Simulation summary

Compound	Symmetry	Case	Method	Remark	Result	observed
B2 CoFe (110)	Pm-3m	slab thickness = 8.0 Å	r2SCAN	-	surface formation energy 2.68 J/m2	-
C11b tungsten silicide	-	vanadium incorporated on the W sublattice, V doping level: 11.1%	optB86b-vdW	-	electronic density of states near the Fermi level (within about 0.4 eV) 0.185 states/eV per atom	-
LaAlRu	Imma	+2.25% biaxial strain in the (001) plane, indexed on the ordered cell	PBE	-	electronic density of states near the Fermi level (within about 0.4 eV) 0.699 states/eV per atom	-
LiNbO3-type magnesium metasilicate	-	neutral vacant Si site (Va_Si), periodic cell with 40 atoms	rSCAN	-	net spin magnetization integrated over the cell 4 μB; maximum site-projected spin moment 0.462 μB	-
Na2TaNbO6	R3m	-	MACE-MPA-0+D3(BJ) (machine-learned potential)	-	average volume per atom 12.6 Å^3/atom	-
CuPt-ordered Ga2PAs (11-20)	R3m	slab thickness = 7.8 Å	PBEsol+D3	-	ionization energy 5.15 eV	-
Janus SnSSe	P3m1	sheet, 4 layers	MACE-MPA-0+D3(BJ) (machine-learned potential)	-	cleaving energy 0.39 J/m2	-
orthorhombic germanium(II) sulfide	-	atomically thin sheet, 3-layer stack	r2SCAN	-	calculated smallest valence-to-conduction band gap at the same k-point 1.588 eV	bulk GeS (Pnma): smallest direct gap = 1.6 eV (single crystal, room-temperature absorption)
Ba2CuHgS4	P4/mmm	Bi incorporated on the Hg sublattice (Bi_Hg), 1/4 substitution	PBEsol	-	lattice parameter along the a axis 4.500 Å; cell length c 10.77 Å; ⟨d⟩ from the doped site to its 2 NNs 2.581 Å; lattice volume change on a per-atom basis -2.437 %	-
PtPdZn2 (001)	Cmcm	slab thickness = 6.1 Å	PBE	-	E_vac − EF 4.59 eV	-
ThCr2Si2-type BaCo2As2 (101)	-	slab thickness = 3.8 Å	PBE	-	average nearest-neighbor distance 2.474 Å; height difference between the highest and lowest nuclei in the film 2.782 Å; closest atom–atom distance 2.269 Å	-
CsKAg2O2	Immm	-	PBEsol	-	average volume per atom 24.2 Å^3/atom	-
Y3Sc2InP6	P3m1	neutral vacant Y site (Va_Y) (site 3 of 3), periodic cell with 48 atoms	r2SCAN+D3(BJ)-ATM	-	electronic density of states near the Fermi level (within about 0.4 eV) 0.260 states/eV per atom	-
Ga5P4As	Imm2	(100) surface, 5.9 Å film	PW91	-	ionization energy 5.39 eV	-
Bi5SbTe9	Cm	sheet, 2 layers	rVV10	-	calculated band gap Eg 0.46 eV	-
Ti3Pt3Ge2Si	P3m1	-	PBE	-	lowest zone-centre optic mode frequency (negative when imaginary) 69.04 cm-1	-
Si3C2Ge	P3m1	Bi substituting for Ge, 1 in 4	PBE+D3(BJ)	-	electronic density of states near the Fermi level (within about 0.4 eV) 0.163 states/eV per atom	-
ThZn4	I4/mmm	neutral C interstitial (C_i), Th-rich chemical potentials, 25 atoms per supercell, biaxial ε∥ = -1.5% in (001)	AM05	doubtful: it includes the strain energy of another functional's geometry	formation enthalpy 1.63 eV	-
IrRh2 (11-20)	P-3m1	slab thickness = 5.4 Å	PBE	-	average nearest-neighbor distance 2.570 Å; height difference between the highest and lowest nuclei in the film 3.855 Å; closest atom–atom distance 2.528 Å	-
tin(II) selenide	-	slab cut parallel to the (110) plane, ≈11 Å thick, Se → S substitution at the outermost Se sites	PBEsol	-	average nearest-neighbor distance 2.806 Å; geometric thickness (center to center of the outermost atoms) 8.115 Å; minimum distance d_min from a substitution site to any atom in the rest of the slab 2.707 Å	-
LaRhSb	P-62m	-	MACE-MPA-0 (machine-learned potential)	-	average volume per atom 23.3 Å^3/atom	-
AgAu	-	slab cut parallel to the (101) plane, approximately 10 Å thick, {111} in cubic notation, with iron replacing the outermost silver	PBE	-	electronic density of states near the Fermi level (within about 0.2 eV) 0.818 states/eV per atom; spin polarisation in the vicinity of the Fermi level -63.15 %; maximum site-projected spin moment 3.230 μB	-
CaPbMg4S6O24	P-3	-	r2SCAN	doubtful	electron band mass 3.91 m₀	-
Ge2Si5C	Pm	neutral vacant C site (Va_C), periodic cell with 32 atoms	PBE	-	mean outward relaxation of the nearest neighbours around the defect -0.212 Å; maximum host-atom displacement 1.930 Å	-